Computed values

DFT-r2SCAN gives MgIr8 (space group I4/mmm) a DOS near EF (about ±0.2 eV) of 0.954 states/eV per atom. vdW-DF-cx gives Heusler AlCo2Nb a DOS near EF (about ±0.2 eV) of 0.401 states/eV per atom, a Fermi-surface average of vF of 2.880 10⁵ m/s, a spin polarization near EF of 35.06 % and a largest local spin magnetic moment μ_spin of 0.995 Bohr magnetons. Experiment gives it an ordered moment of 0.67 μB (for Co). vdW-DF-C09 predicts that CrHf8 (space group #139) (using the Nb8Cr cell parameters) has a DOS near EF (about ±0.2 eV) of 1.343 states/eV per atom. DFT-PBEsol gives SnPdAgAu (space group #40) (using the AuCuPdSn cell parameters) a DOS near EF (about ±0.2 eV) of 0.356 states/eV per atom. BEEF-vdW predicts that NiRhRu4 (space group #156) has a DOS near EF (about ±0.2 eV) of 1.130 states/eV per atom. rev-vdW-DF2 gives HfSbO4 (space group C2/m) a DOS near EF (about ±0.2 eV) of 0.377 states/eV per atom. r2SCAN+rVV10 gives ordered Sn0.25Ge0.75S (space group #47) a DOS near EF (about ±0.2 eV) of 0.025 states/eV per atom. DFT-r2SCAN gives Cu2Pt3Ba (space group #191) a DOS near EF (about ±0.2 eV) of 0.455 states/eV per atom, a G_VRH of 61.73 GPa, a Young's modulus (Voigt–Reuss–Hill average) of 161.4 GPa, a C11 of 220.2 GPa, a C12 of 96.69 GPa and a C13 of 96.35 GPa.